Task: estimate the r2SCAN meta-GGA result for LiAc(CN2)2 in #11.
Answer: hole mass (at 6° from the normal to the bc plane) 1.3 m_e, hole mass (along b) 3.3 m_e and hole mass (at 6° from c) 3.8 m_e

Q: What does r2SCAN meta-GGA give for Li3Zn2SbO6 in #12?
A: The bulk over shear modulus is 1.90, the longitudinal sound speed is 6.07 km/s, the transverse sound speed is 3.38 km/s, the mean sound speed is 3.76 km/s, the Debye temperature is 527 K and the minimum lattice thermal conductivity is 1.6 W/(m K).
As measured, it has a Debye temperature of 515 K (polycrystal, calorimetric, relaxation calorimetry).

Q: What does r2SCAN meta-GGA give for Y4TeS3 in #194?
A: The states at the Fermi level is 0.33 per eV per atom.

Task: estimate the r2SCAN meta-GGA result for Al2(Se2O5)(SeO3)2 in #7.
Answer: hole mass (at 6° from [101]) 4.7 m_e, hole mass (along b) 8.7 m_e and hole mass (at 11° from [10−1]) 12 m_e

Task: estimate the r2SCAN meta-GGA result for CaRhPdIn in #216.
Answer: interband ε2 (0.5 eV) 88, interband ε2 (0.75 eV) 33, interband ε2 (1 eV) 24, interband ε2 (1.25 eV) 18, interband ε2 (1.5 eV) 14 and interband ε2 (2 eV) 14

Task: estimate the r2SCAN meta-GGA result for HoCuS2 in #62.
Answer: bulk over shear modulus 2.36, longitudinal sound speed 4.58 km/s, transverse sound speed 2.38 km/s, mean sound speed 2.67 km/s, Debye temperature 291 K and minimum lattice thermal conductivity 0.70 W/(m K)

Q: What does r2SCAN meta-GGA give for La6Si2N in #14?
A: The electrons per atom (filled shells, La 5d) is 2.0, the band centre from the Fermi level (filled shells, La 5d) is -1.53 eV, the electrons per atom (filled shells, La 4f) is 0.1, the band centre from the Fermi level (filled shells, La 4f) is -1.42 eV, the electrons per atom (filled shells, Si 3p) is 3.0 and the band centre from the Fermi level (filled shells, Si 3p) is -1.68 eV.

Q: What does r2SCAN meta-GGA give for Hf4FeGa3 in Pmm2?
A: The computed band gap is 0.0 eV.